[DFT (r2SCAN)] ZrTaN2 (#187): density of states within about 0.2 eV of the Fermi level = 0.446 states/eV per atom, mean Fermi velocity = 6.305 10⁵ m/s
[PET-OMat-S (machine-learned potential)] FeCo4Ni3 (#115) (remark: without LO-TO splitting): highest zone-center phonon frequency = 262 cm-1
[DFT-PBEsol] V2Co3Cu3 (#12), -1.5% uniaxial strain along [001]: density of states within about 0.2 eV of the Fermi level = 0.635 states/eV per atom, energy relative to the unstrained cell = 1.374 meV/atom
[hybrid DFT (HSE06)] scheelite-type AgTcO4, +2% uniaxial strain along [001]: calculated smallest direct gap = 2.965 eV
[PBE+D3(BJ)] WPBr (#187): formation energy = 0.11 eV/atom
[SCAN] KLaZr2O6 (#25): mean electron effective mass = 0.71 m_e
[PW91] NiAgAl2 (R3m): calculated band gap = 0.00 eV
[DFT-PBE] HfO2 (P42/nmc), -1% biaxial strain in the (001) plane: mean electron effective mass = 0.91 m_e
[MACE-MPA-0+D3(BJ) (machine-learned potential)] AgH4AsO4 (#10): volume = 10.2 Å³/atom
[DFT-PBE] SrMgF4 (R-3m): volume = 13.7 Å³/atom; vs measured: SrMgF4 (P21): volume = 13.31 Å³/atom (298 K, diffraction)
[DFT-PBE] G-phase Hf6Co16Si7: lattice constant a = 11.33 Å; vs measured: a = 11.404 Å (Th6Mn23 type (G phase))
[WC] D03-ordered Fe3Al, at 5 GPa: volume = 11.2 Å³/atom
[DFT-PBEsol] ordered Ir2Ge0.5Si0.5 (#187), at 6 GPa: volume = 13.6 Å³/atom
[DFT-PBE] Ta2Nb3N5 (P-6m2), -2.25% biaxial strain in the (0001) plane, other dimensions held: energy relative to the unstrained cell = 29.12 meV/atom, mean in-plane stress, positive in tension = -19.95 GPa
[BLYP] Sr2Hg2CTe (P-6), at 0.5 GPa: density of states within about 0.4 eV of the Fermi level = 0.271 states/eV per atom
[DFT-PBE] MoRuN2 (Cmc21), +2% biaxial strain in the (001) plane: density of states within about 0.4 eV of the Fermi level = 0.662 states/eV per atom, energy relative to the unstrained cell = 6.320 meV/atom, mean in-plane stress, positive in tension = 3.977 GPa